Calculated properties

Crystal; Symmetry; System; Method; Remark; Result; experiment
PtCo3SnS2; R-3m; -1.6% uniaxial strain along [0001]; DFT (PBEsol); -; calculated band gap Eg 0.00 eV; -
Cu2InAlO4; P-3m1, No. 164; -; SevenNet-l3i5+D3(BJ) (machine-learned potential); -; lowest q = 0 optical phonon frequency ν_opt (minus sign if imaginary) 51.52 cm-1; -
magnesite (MgCO3); R-3c, No. 167; -; PBEsol+D3; -; atomic volume 9.2 Å³/atom; volume 9.32 Å³/atom (diffraction)
HfSi3C2Ge2; P3m1, No. 156; -; rev-vdW-DF2; -; "theoretical density 5.815 g/cm3; mean nearest-neighbor separation 2.082 angstrom; unit cell dimension a 3.161 angstrom; cell parameter along the c axis 14.25 angstrom; average Hf-site bond length (first coordination sphere) 2.370 angstrom"; -
PtSSe; -; two-dimensional (2D) nanosheet, biaxial strain ε∥ = +2%; GFN1-xTB (tight binding); -; "total energy per atom referenced to zero strain 6.785 meV per atom; average in-plane stress σ2D (+ tensile, − compressive) 1.380 N/m"; -
wurtzite CuH; -; -; SevenNet-l3i5+D3(BJ) (machine-learned potential); -; atomic volume 7.6 Å³/atom; volume 8.36 Å³/atom (diffraction)
SrH2; Fm-3m, No. 225; -; DFT (PBE); -; atomic volume 16.9 Å³/atom; SrH2 (Pnma): volume 14.93 Å³/atom (293 K, diffraction)
SiGe; P3m1, No. 156; -; DFT (PBE); -; calculated band gap Eg 0.31 eV; Si0.5Ge0.5 (alloy, amorphous): optical gap 1.43 eV (film, hydrogenated a-Si,Ge:H, about 50 at.% Ge, magnetron sputtered, Tauc plot)
Au2GeO2; C2/c; -; DFT (PBE); -; CBM effective mass 0.77 m_e; -
Zn2SSe; P3m1, No. 156; -; Stillinger-Weber (force field); -; atomic volume 21.4 Å³/atom; -
Cd2Zn3Se4Te; Imm2, No. 44; -1.5% (001) biaxial strain; PET-OMAD-S+D3(BJ) (machine-learned potential); -; atomic volume 24.6 Å³/atom; -
Sb3AlPAs3; Pm; -; DFT (PBE); doubtful: it includes the strain energy of another functional's geometry; enthalpy of formation 0.01 eV per atom; -
Sn3Si4Ge7; R3m, No. 160; +0.8% (0001) biaxial strain; PET-MAD-S 1.6 (machine-learned potential); -; atomic volume 24.7 Å³/atom; -
MoSSe; P-6m2, No. 187; sheared by +6.75% between the [11-20] and [1-100] axes; PBE+rVV10L; -; CBM effective mass 0.64 m_e; -
Ca3P2; P-3m1, No. 164; uniaxial strain ε = +2% along [11-20]; GW (G0W0@PBE); -; calculated minimum direct band gap 2.250 eV; -
Cd2SeTe; R3m, No. 160; -1% (0001) biaxial strain; bond-order (force field); -; "total energy per atom referenced to zero strain 1.129 meV per atom; direction-averaged in-plane stress σip (positive for tension) -0.686 GPa"; -
NaBiHf2O6; P4mm, No. 99; -; GW (G0W0@PBE); -; calculated minimum direct band gap 3.854 eV; -
In4GeO8; C2/m, No. 12; -; DFT (PBEsol); -; enthalpy of formation -1.59 eV per atom; -
LiO; P42/mmc, No. 131; -; DFT-LDA; -; density of states within about 0.2 eV of the Fermi energy 0.422 states/eV per atom; -
Li3SrAlTe4; P-43m; -; r2SCAN meta-GGA; -; CBM effective mass 0.33 m_e; -
LaNiO3; Pm-3m; at 2 GPa; DFT (PBEsol); -; atomic volume 10.8 Å³/atom; LaNiO3 (R-3c) at ambient pressure: volume 11.25 Å³/atom (diffraction)
Pr2CuO4; I4/mmm; -2% uniaxial strain along [100]; CHGNet 0.3.0 (machine-learned potential); -; "total energy per atom referenced to zero strain 1.946 meV per atom; uniaxial normal stress (compression negative) -2.399 GPa"; -
Be2LuN2Cl; P-6m2, No. 187; -; HSE06@PBE; -; calculated minimum direct band gap 2.909 eV; -
Sr2Hf2SiCl5; Immm, No. 71; +1% (010) biaxial strain; DFT (PBEsol); -; calculated band gap Eg 0.00 eV; -
Fe2AlO4 spinel; Fd-3m, No. 227; -; DFT (PBEsol); -; magnetic moment 1.29 μ_B/atom; -
MoO3; -; two-dimensional (2D) nanosheet; PBE0@PBE; -; ionization potential 9.97 eV; -
BaCd2P2; P-3m1; -; HSE06 hybrid DFT; -; calculated band gap Eg 1.21 eV; band gap 1.46 eV (powder, photoluminescence)
Zr3Hf2O10; C2/m, No. 12; -; MACE-MPA-0 (machine-learned potential); -; atomic volume 11.2 Å³/atom; -
4H-SrMnO3; P63/mmc; -3% biaxial strain in the (0001) plane; CHGNet 0.3.0 (machine-learned potential); not the ground state; "total energy per atom referenced to zero strain 14.23 meV per atom; direction-averaged in-plane stress σip (positive for tension) -6.394 GPa"; -
SnSb; Pmna; -1% biaxial strain in the (001) plane; DFT (PBE); -; atomic volume 29.4 Å³/atom; unstrained SnSb (Fm-3m): volume 28.79 Å³/atom (diffraction)
LiOH; P4/nmm, No. 129; uniaxial strain ε = -1.6% along [110]; PBE0@PBE; -; calculated band gap Eg 6.94 eV; -
TiO2; Pnma; -; DFT (PBEsol); -; calculated minimum direct band gap 3.130 eV; TiO2 (anatase, I41/amd): smallest direct gap 3.98 eV (experiment quoted from earlier work)